DFT results

formula; space group; system; measured; theory; result
Mg3CuAl3Ge2; P-62m; -; -; revTPSS; density of states within about 0.2 eV of the Fermi level 0.303 states/eV per atom
SnSi6C; Pm; -0.75% (100) biaxial strain; -; GFN1-xTB (tight binding); computed band gap 0.00 eV
Ti2GaGe3; Amm2; +2.4% (001) biaxial strain; -; PBEsol; computed band gap 0.00 eV
RuWO5; Amm2; -; -; PBEsol; energy of formation -1.62 eV/atom
HfTiCSb; P-6m2; on the lattice of HfZrCSb; -; r2SCAN; computed band gap 0.00 eV
ZrTaSnS6; P3m1; at a pressure of 3 GPa; -; HSE06+D3(BJ); volume 19.2 Å³/atom
NiPd3In2; P-3m1; -; -; HSE06; lowest optical phonon at the zone centre (negative if imaginary) 64.60 cm⁻¹
chalcopyrite zinc germanium diarsenide; I-42d; +1.2% (110) biaxial strain; unstrained ZnGeAs2 (I-42d): volume 22.40 Å³/atom (diffraction); HSE06; volume 23.2 Å³/atom